Simulation summary

With PBE, we obtain for GeO₂ (#82) a density of 2.38 g/cc, a formation energy with respect to competing phases of 60 meV/atom and an E_coh per atom of 4.86 eV/atom. Experimentally, GeO2 (phase not stated) has a cohesive energy of 5.01 eV per atom (heats of formation). Experimentally, GeO2 (α, tetragonal, P42/mnm) has a density of 6.239 g/cm³ (293 K).
Calculations on Be2NbN3 (P-3m1) with r2SCAN yield a V/N of 9.2 Å³ per atom.
With r2SCAN+rVV10, we obtain for Pb₂S (#164) an E_f of -0.23 eV/atom.
With PBE, we obtain for CdRuPu₂ (#123) a density of 12.83 g/cc, a formation energy with respect to competing phases of 21 meV/atom, an E_coh per atom of 3.67 eV/atom and a DOS at E_F of 2.43 per eV per atom.
Calculations on chalcopyrite BeSiN₂ (start: r²SCAN) with GW (G0W0 from r2SCAN) yield a calculated bandgap of 5.72 eV.
With r2SCAN+rVV10, we obtain for ScLiCs₂Cl₆ (#166) a calculated bandgap of 4.27 eV.
Calculations on TlRbCs₆O₄ (#156) with r2SCAN+rVV10 yield a net magnetic moment μ of 0.00 μB/atom.
With PBE, we obtain for Cr₃C₂N (#166) a largest atomic magnetic moment of 0.48 Bohr magnetons, a net magnetization of 0.00 T, a magnitude of the spin polarisation P at the Fermi energy of 0.0 % and an E(lowest non-FM order) − E(FM) of -6 meV per magnetic atom.
With r2SCAN+U, we obtain for CoZrF6 (P-1) a largest atomic magnetic moment of 2.66 Bohr magnetons, a net magnetization of 0.00 T and an E(lowest non-FM order) − E(FM) of -1 meV per magnetic atom.
Calculations on Ir₄Os₄Ru (#139) with PBE yield a calculated bandgap of 0.00 eV.
With r2SCAN+rVV10, we obtain for Ta₃Se₂ (#164) a density of 11.48 g/cc, a formation energy with respect to competing phases of 171 meV/atom, an E_coh per atom of 6.54 eV/atom and a DOS at E_F of 0.52 per eV per atom.
Calculations on Cs3Cr3Te4 (P63/m) with r2SCAN+rVV10 yield a largest atomic magnetic moment of 3.51 Bohr magnetons, a net magnetization of 0.00 T and an E(lowest non-FM order) − E(FM) of -234 meV per magnetic atom.
Calculations on GaRb₅Se₄ (#11) with PBE yield a V/N of 39.4 Å³ per atom.
Calculations on NiCuNa₄S₄ (#2) with r2SCAN yield a V/N of 19.9 Å³ per atom.
With HSEsol, we obtain for Cd4Br3Cl5 (Pm) an E_f of -1.16 eV/atom.
Calculations on G-phase Ni₁₆Sc₆Ge₇ with r2SCAN yield an E_f of -0.60 eV/atom.
With r2SCAN, we obtain for PbNa₂P₄O₁₂ (#140) a V/N of 13.3 Å³ per atom.
With PBE, we obtain for Gd₂NaAsS₂ (#164) an E_f of -1.74 eV/atom.
With r2SCAN+rVV10, we obtain for K2CdO2 (Pbcn) a V/N of 18.7 Å³ per atom. In the lab, it shows a volume of 19.20 Å³/atom (diffraction).
With HSE06, we obtain for ZrKAsS (#160) a net magnetic moment μ of 0.00 μB/atom.
With the Hubbard-I limit (on PBEsol, with multiplets scaled to measurement), we obtain for BiGdLi (#62) a valency of the f-element ion within the Hubbard-I approximation of 3 and a valence-band-to-f charge-transfer energy in the Hubbard-I approximation of 3.6 eV.
With r2SCAN+rVV10, we obtain for CsSiTe₃ (#9) a density of 4.74 g/cc, a formation energy with respect to competing phases of -19 meV/atom and an E_coh per atom of 3.20 eV/atom. Experiment gives CsSiTe3 (monoclinic) a density of 4.74 g/cm³ (calculated from X-ray cell).
With a learned potential, on a structure that the potential relaxed and DFT didn't, we obtain for Mn₅KO₁₀ (#136) a volume of the MLFF-optimized structure without DFT optimization of 13.84 Å³ per atom, a formation energy from a machine-learning potential on its own relaxed structure without DFT relaxation of -1.833 eV/atom and a machine-learned force field energy above the hull of competing phases (MLFF-optimised geometry, not optimised by DFT) of 112 meV/atom.
With r2SCAN, we obtain for Pd2Si (Pnma) a net magnetic moment μ of 0.00 μB/atom.